* BeTiN2 in P-6m2: PBE+D3(BJ) (remark: doubtful: the gap is so narrow that the bands may be crossed or inverted) calculated energy gap 0.1 eV
* CdZnO2 in P3m1, (0001) biaxial strain, ε = +2%: HSE calculated energy gap 1.5 eV
* Sb2O5 in P21/c, at 2.5 GPa: HSE06@PBE calculated energy gap 2.0 eV; vs lab value: Sb2O5 (phase not stated): band gap = 3.0 eV (anodic passive film on the metal)
* SnGeSSe in Pm: HSE06@PBE calculated energy gap 1.0 eV
* BaCaTi2O6 in P4/mmm, uniaxially strained by +0.8% along [110]: LAK calculated energy gap 2.4 eV
* sudburyite (palladium antimonide) in P63/mmc, (10-10) biaxial strain, ε = +4.5%: GGA-PBE calculated energy gap 0.0 eV; vs lab value: unstrained PdSb (B8_1, P63/mmc): band gap = 0 eV (a metal, no gap)
* HfSeTe, two-dimensional crystal, strained +4.8% along both in-plane axes: LDA calculated energy gap 0.2 eV
* In5P4As in R3m, -3% biaxial strain in the (0001) plane: PBE+D3 (remark: doubtful: the gap is so narrow that the bands may be crossed or inverted) calculated energy gap 0.1 eV
* CuPt-ordered InAlP2 in R3m: HSE calculated energy gap 2.1 eV; vs lab value: Al0.5In0.5P (alloy, F-43m): smallest direct gap = 2.61 eV (film, 6e+17 carriers per cm³, p-type cladding layer in laser structure, photoreflectance)
* MgSnO2 in P4mm: HSE06@PBE calculated energy gap 2.2 eV
* Al3B5N8 in Pm, at 1 GPa: HSE06@PBE calculated energy gap 2.8 eV
* HfTiSiGeO8 in Imm2, in the HfSnSiGeO8 lattice: GGA-PBEsol calculated energy gap 1.3 eV
* YSc4GaN6 in P4mm, at 6 GPa: HSE calculated energy gap 0.9 eV
* TiTa in Cmmm, uniaxially strained by -1.5% along [100]: GGA-PBE calculated energy gap 0.0 eV
* Sr2CaWO6 in Pmmn: PBE0@PBE calculated energy gap 5.3 eV; vs lab value: Sr2CaWO6 (P21/c): optical gap = 3.6 eV (at room temperature, from the onset of optical absorption)
* In2TeS in Fmmm, +0.8% uniaxial strain along [001]: AM05 calculated energy gap 0.0 eV